At the DFT-PBE level, Cu2TiHfSi4 in P4mm shows a lattice parameter a of 3.642 angstrom, a cell length c of 8.774 angstrom, a D_calc of 6.645 g/cm³, a ⟨d_NN⟩ of 2.524 angstrom and an avg. distance from Ti to its 12 NNs of 2.740 angstrom.
According to PBE+D3(BJ), MoSSe in P-3m1 (ε_biaxial = -3%, strain plane (0001) in the ordered-cell basis) has a lattice parameter a of 3.115 angstrom and a cell length c of 12.56 angstrom.
At the DFT-PBE level, Al_{Zn} in ZnGeN2 in P3m1 (25% Al doping) shows a lattice parameter a of 3.249 angstrom, a cell length c of 5.264 angstrom, an average distance from the dopant site to its 4 nearest neighbors of 1.923 angstrom and a relative change in mean atomic volume of 0.428 %.
According to DFT-r2SCAN, P_{Sb} in aurostibite (AuSb2) (1 out of 16) has a lattice parameter a of 6.688 angstrom, an average distance from the dopant site to its 4 nearest neighbors of 2.604 angstrom and a relative change in mean atomic volume of -1.902 %.
At the DFT-PBEsol level, Sb substituting for Si in hexagonal diamond Si in P63/mmc (under -1.5% of biaxial strain in the (0001) plane, 1 in 36) shows a lattice parameter a of 3.769 angstrom, a cell length c of 6.387 angstrom, an average distance from the dopant site to its 4 nearest neighbors of 2.545 angstrom and a relative change in mean atomic volume of 0.365 %.
At the PBE+D3(BJ) level, Te_{Se} (next to 3 Nb) in MoNbSe4 in P-6m2 (1 out of 16) shows a lattice parameter a of 3.355 angstrom, a cell length c of 12.76 angstrom, an average distance from the dopant site to its 3 nearest neighbors of 2.769 angstrom and a relative change in mean atomic volume of 1.552 %.
According to DFT-PBEsol, IrMo in P-6m2 has a lattice parameter a of 2.752 angstrom, a cell length c of 4.426 angstrom, a D_calc of 16.48 g/cm³, a ⟨d_NN⟩ of 2.724 angstrom and a minimum distance between any two atoms of 2.724 angstrom.
At the DFT-PBEsol level, ZrHf5N6 in P2/m shows a lattice parameter a of 5.515 angstrom, a b lattice parameter of 3.180 angstrom and a cell length c of 7.801 angstrom.
At the DFT-PBE level, C_{N} (next to 4 Nb and 2 Ti) in NbTiN2 in Pmm2 (6.25% C doping) shows a lattice parameter a of 2.792 angstrom, a b lattice parameter of 2.938 angstrom, a cell length c of 5.091 angstrom, an average distance from the dopant site to its 6 nearest neighbors of 2.209 angstrom and a relative change in mean atomic volume of 0.463 %.
According to DFT-r2SCAN, Si7Ge in P-43m has a lattice parameter a of 5.476 angstrom.
According to DFT-PBE, GeSi3 in C2 has a lattice parameter a of 9.521 angstrom, a b lattice parameter of 6.748 angstrom, a cell length c of 6.742 angstrom, a D_calc of 3.394 g/cm³, a ⟨d_NN⟩ of 2.370 angstrom and a cell angle beta (conventional cell) of 134.9 °.
According to DFT-PBEsol, Ga2NP in Pmn21 has a lattice parameter a of 3.483 angstrom, a b lattice parameter of 6.156 angstrom, a cell length c of 5.699 angstrom, a D_calc of 5.013 g/cm³, a ⟨d_NN⟩ of 2.054 angstrom and a minimum distance between any two atoms of 1.959 angstrom.
According to DFT-PBEsol, Cu2Mg in R-3m (biaxially strained by -1.5% in the (111) plane) has a lattice parameter a of 4.835 angstrom and a cell length c of 12.17 angstrom.
At the DFT-PBEsol level, Al_{Si} in Ge3Si in R3m (1 out of 7) shows a lattice parameter a of 3.975 angstrom, a cell length c of 19.60 angstrom, an average distance from the dopant site to its 4 nearest neighbors of 2.465 angstrom and a relative change in mean atomic volume of 0.795 %.
At the DFT-PBEsol level, Ga_{Ge} (site 2 of 4) in Ge3C in P-4m2 (8.33% Ga doping) shows a lattice parameter a of 3.574 angstrom, a cell length c of 10.56 angstrom, an average distance from the dopant site to its 4 nearest neighbors of 2.131 angstrom and a relative change in mean atomic volume of -0.033 %.
At the DFT-PBE level, C49 TiSi2 in Cmcm shows a lattice parameter a of 3.551 angstrom, a b lattice parameter of 13.58 angstrom, a cell length c of 3.582 angstrom, a D_calc of 4.001 g/cm³, a ⟨d_NN⟩ of 2.507 angstrom and a minimum distance between any two atoms of 2.407 angstrom. Measurements on it find a density of 3.9 g/cm³ (C49). Measurements on TiSi2 (Cmcm) find a = 3.55, b = 13.49, c = 3.55 Å (film, X-ray diffraction, on the paper's own axes).